* ordered In₀.₂₅Al₀.₇₅As₀.₅Sb₀.₅ (#8): DFT-PBEsol V/N 27.1 Å3/atom
* ordered In₀.₅Ga₀.₅N (#156): DFT-HSE06 V/N 13.4 Å3/atom
* MnAl₂ intermetallic (#123): DFT-PBEsol V/N 15.6 Å3/atom
* ZrHfMo intermetallic (#156): r2SCAN+rVV10 V/N 19.5 Å3/atom
* Y₂C₃N₆ (#12), biaxially strained by +1.2% in the (001) plane: DFT-HSE06 V/N 13.0 Å3/atom
* lithium indium telluride LiInTe₂ (#164): MACE-MPA-0 (machine-learned potential) V/N 27.3 Å3/atom
* YN (P63/mmc): DFT-PBEsol V/N 16.8 Å3/atom [observed: YN (Fm-3m): volume = 14.65 Å³/atom (diffraction)]
* indium gallium aluminum nitride InGaAl₄N₆ (#156): DFT-PBEsol V/N 11.4 Å3/atom